First-principles data

With SevenNet-0 (machine-learned potential), we obtain for O6RuSr2Y (No. 12) a bulk modulus B of 136 GPa. With HSE06+D3, we obtain for C20H16Br2 (No. 2) (at 1.5 GPa) a cell volume per atom of 9.6 A^3/atom. In experiments on C20H16Br2 (P-1) at ambient pressure, the volume is 10.60 Å³/atom (133 K, diffraction). Calculations on IrO3Ti (No. 161) with DFT (PBEsol) yield a cell volume per atom of 10.6 A^3/atom. With SevenNet-0 (machine-learned potential), we obtain for AlCoCu (No. 107) (at 8 GPa) a cell volume per atom of 11.4 A^3/atom. With PBEsol+DMFT, we obtain for Ru2Ge (P63/mmc) (on the lattice of Co2Ge) a calculated E_g of 0.00 eV. Calculations on Al4As3Sb (No. 115) with DFT (r2SCAN) yield a hole effective mass (harmonic mean over directions) of 0.259 m_0. With hybrid DFT (HSE06), we obtain for Rh2Si2U (No. 139) (+1.2% biaxial strain in the (110) plane) a calculated E_g of 0.00 eV. With DFT (r2SCAN), we obtain for AgBaCuSe2 (No. 67) a cell volume per atom of 24.5 A^3/atom. With DFT-LDA, we obtain for Ge2RhSe2Te2 (No. 12) an electronic density of states near the Fermi level (within about 0.2 eV) of 0.371 states/eV per atom. Calculations on Ac2O3 (No. 164) (-2% biaxial strain in the (0001) plane) with OFR2 yield a conduction-band effective mass of 0.32 m_0. Calculations on CMo2P2Sr2 (No. 12) with DFT (PBEsol) yield an electronic density of states near the Fermi level (within about 0.2 eV) of 0.646 states/eV per atom. Calculations on Mg3HgS2Se2 (R3m) with DFT (r2SCAN) yield a hole effective mass (harmonic mean over directions) of 0.451 m_0.